{"compound": "(001) anticotunnite Li₂O surface", "system": "11.7-Å-thick slab", "method": "GGA-PBEsol", "calculated Eg^dir [eV]": 2.746}
{"compound": "(010) Na₄LiI₅ surface", "space_group": "Immm, #71", "system": "12.7-Å-thick slab", "method": "HSE06", "calculated Eg^dir [eV]": 4.742}
{"compound": "(100) YbMgGe surface", "space_group": "Pnma, #62", "system": "14.4-Å-thick slab", "method": "r²SCAN", "remark": "doubtful: the gap is so narrow that the bands may be crossed or inverted; 4f levels left out", "calculated Eg^dir [eV]": 0.282}
{"compound": "(101) AcOBr surface", "space_group": "P4/nmm, #129", "system": "11.1-Å-thick slab", "method": "HSE06", "calculated Eg^dir [eV]": 4.009}
{"compound": "ScInZnSe₃", "space_group": "P2₁/m, #11", "method": "HSE06", "calculated Eg^dir [eV]": 2.070}
{"compound": "MgC₂", "system": "film, in (110) orientation,, thickness ≈ 14 Å", "method": "HSEsol", "calculated Eg^dir [eV]": 3.463}
{"compound": "(110) B₄CO₄ surface", "space_group": "I4̄, #82", "system": "8.1-Å-thick slab", "method": "HISS", "calculated Eg^dir [eV]": 7.225}
{"compound": "(112̄0) Zn₅S₂SeTe₂ surface", "space_group": "R3m, #160", "system": "6.0-Å-thick slab", "method": "HISS+SOC", "calculated Eg^dir [eV]": 3.184}
{"compound": "K2CuCoH6", "space_group": "P-3m1", "system": "(11-20) surface, 8.3 Å film", "method": "HSE06", "calculated Eg^dir [eV]": 2.282}
{"compound": "ZrSe2", "space_group": "P63mc", "system": "sheet, 4 layers", "method": "LDA", "remark": "doubtful: the gap is so narrow that the bands may be crossed or inverted", "calculated Eg^dir [eV]": 0.825, "experiment": "bulk ZrSe2 (P-3m1): smallest direct gap 1.61 eV"}
{"compound": "(112̄0) Ca₂Au₂AsSb surface", "space_group": "P3m1, #156", "system": "4.5-Å-thick slab", "method": "HSE06", "calculated Eg^dir [eV]": 1.112}
{"compound": "(010) Cd₃ZnSe₃Te surface", "space_group": "Cm, #8", "system": "10.7-Å-thick slab", "method": "HSE06", "calculated Eg^dir [eV]": 2.253}
{"compound": "(010) CuGaSTe surface", "space_group": "Cc, #9", "system": "12.0-Å-thick slab", "method": "HSE06", "calculated Eg^dir [eV]": 2.254}
{"compound": "Pb6Se5Te", "space_group": "C2/m", "method": "HISS", "calculated Eg^dir [eV]": 0.976}
{"compound": "Pb₄O₂SBr₂", "space_group": "C2/m, #12", "system": "atomically thin sheet, 1-layer", "method": "HSE12+SOC", "calculated Eg^dir [eV]": 2.674, "hole effective mass (harmonic mean over directions) [m0]": 0.532}
{"compound": "HfSnSe₄", "space_group": "P2₁/m, #11", "system": "atomically thin sheet, 2 layers thick", "method": "HSE06+D3", "calculated Eg^dir [eV]": 1.751}
{"compound": "(110) Ba₂Se₃ surface", "space_group": "I4₁md, #109", "system": "6.4-Å-thick slab", "method": "GGA-PBEsol", "calculated Eg^dir [eV]": 1.019}
{"compound": "(001) LuBiO₄ surface", "space_group": "P2/c, #13", "system": "10.8-Å-thick slab", "method": "HISS", "calculated Eg^dir [eV]": 3.130}
{"compound": "AgBO2", "space_group": "I-42d", "method": "LDA", "calculated Eg^dir [eV]": 1.530}
{"compound": "Na2TlPO4", "space_group": "I-42m", "system": "(100) surface, 8.4 Å film", "method": "r²SCAN", "calculated Eg^dir [eV]": 2.546}
{"compound": "Pb4SnS5", "space_group": "C2/m", "system": "(110) surface, 7.8 Å film", "method": "LDA", "calculated Eg^dir [eV]": 1.231}
{"compound": "KTlCu2Cl4", "space_group": "I222", "method": "SCAN+rVV10", "calculated Eg^dir [eV]": 2.936}
{"compound": "(100) Be₂SnGeP₄ surface", "space_group": "I4̄, #82", "system": "10.5-Å-thick slab", "method": "vdW-DF2", "remark": "doubtful: the cells may differ in a second way, such as a distortion that only some of them made, so their differences needn't come from the stated change", "calculated Eg^dir [eV]": 0.987}
{"compound": "(100) In₄GaAs₂Sb₃ surface", "space_group": "Imm2, #44", "system": "4.4-Å-thick slab", "method": "HSE06", "calculated Eg^dir [eV]": 1.513}
{"compound": "WTi2SiC4", "space_group": "P3m1", "system": "(11-20) surface, 4.8 Å film", "method": "r²SCAN", "calculated Eg^dir [eV]": 0.403}
{"compound": "(100) Pb₂OF₂ surface", "space_group": "P4₂/nmc, #137", "system": "16.3-Å-thick slab", "method": "HSE06", "calculated Eg^dir [eV]": 4.329}
{"compound": "(110) half-Heusler ZrPdGe surface", "system": "8.6-Å-thick slab", "method": "HSE06", "calculated Eg^dir [eV]": 0.450}
{"compound": "(010) Ge₃O₄ surface", "space_group": "Pbam, #55", "system": "20.9-Å-thick slab", "method": "LDA", "calculated Eg^dir [eV]": 1.782}
{"compound": "Sr2MgSb2", "space_group": "Cmc21", "system": "(100) surface, 9.5 Å film", "method": "HISS", "calculated Eg^dir [eV]": 1.201}
{"compound": "(100) Ba₄As₂O surface", "space_group": "I4mm, #107", "system": "12.6-Å-thick slab", "method": "HSE06", "calculated Eg^dir [eV]": 0.356}
{"compound": "(112̄0) Rb₂NaIrCl₆ surface", "space_group": "P3̄m1, #164", "system": "14.0-Å-thick slab", "method": "HSE06", "calculated Eg^dir [eV]": 3.420}
{"compound": "(010) Y₂ScAlN₄ surface", "space_group": "C2/m, #12", "system": "6.5-Å-thick slab", "method": "HSEsol", "remark": "doubtful: the cells may differ in a second way, such as a distortion that only some of them made, so their differences needn't come from the stated change", "calculated Eg^dir [eV]": 1.871}